Computed values

crystal	symmetry	system	method	remark	result	observed
orthorhombic Cs2PbSi	Cmcm	-	LDA	-	calculated bandgap energy 0.00 eV	-
trigonal WSSe	P3m1	+1.5% biaxial strain in the (0001) plane	N12-SX	-	calculated bandgap energy 0.75 eV	WSSe (R3m): optical gap 1.84 eV (film, 1 layer, photoluminescence band centre)
CH6BF4N3	R3m	-	GLLB-SC	-	conduction-band effective mass 2.89 m0	-
monoclinic Al3Ga3S6TeSe2	Cm	+1% biaxial strain in the (001) plane	HSE06	-	calculated bandgap energy 1.58 eV	-
cubic ordered V3Sn0.5Si0.5	Pm-3	-	PBEsol	-	VRH Poisson's ratio 0.346; polycrystalline P-wave velocity 6.342 km s⁻¹; aggregate shear-wave velocity VS 3.074 km s⁻¹; elastic Debye temperature θD 430.4 K	-
orthorhombic BaSrNb2O6	Imm2	on the lattice of BaSrTi2O6	PBEsol	-	calculated bandgap energy 0.00 eV	-
kesterite Cu2ZnSnSe4	-	-	r²SCAN+rVV10	doubtful: it includes the strain energy of another functional's geometry	E_f -0.46 eV per atom	formation enthalpy -392 kJ/mol, or -0.5079 eV/atom (calorimetry of direct synthesis from the elements)
monoclinic WReS2Te2	Cm	at 6 GPa	r²SCAN+D3(BJ)-ATM	-	N(E) within ~0.4 eV of EF 0.185 states/eV per atom	-
W	Im-3m	-0.75% uniaxial strain along [111]	r2SCAN	-	atomic volume 15.9 Å3/atom	unstrained W (Im-3m): volume 15.85 Å³/atom (diffraction)
orthorhombic TiTaIrCo5	Pmm2	-	OFR2	-	N(E) within ~0.2 eV of EF 0.890 states/eV per atom	-
rhombohedral CdSn3S4	R-3m	-	PBEsol	-	atomic volume 22.7 Å3/atom	-
triclinic Zn2Pb2AsP2Sb	P1	-	PET-MAD-S 1.6 (machine-learned potential)	-	bulk modulus B0 55 GPa	-